| Formula | Symmetry | Case | Functional | Result | measured |
|---|---|---|---|---|---|
| NaInClI | P4/mmm | - | PBEsol | electron band mass 0.18 mₑ | - |
| ScAlO₃ perovskite | - | - | rigid-ion Morse (force field) | mean atomic volume 9.5 Å^3/atom | volume 9.30 Å³/atom (293 K, diffraction) |
| CoAg | P-6m2 | -3.6% uniaxial strain along [1-100] | EAM (force field) | strain energy per atom 8.247 meV atom⁻¹; σ_uniaxial (tensile > 0) -4.984 GPa | - |
| TbIn₂Ga | Fm3̄m | keeping the TbAg₂Ga lattice | PBEsol | mean NN distance 2.918 angstrom; ⟨d⟩ from the In site to its 8 NNs 2.918 angstrom | - |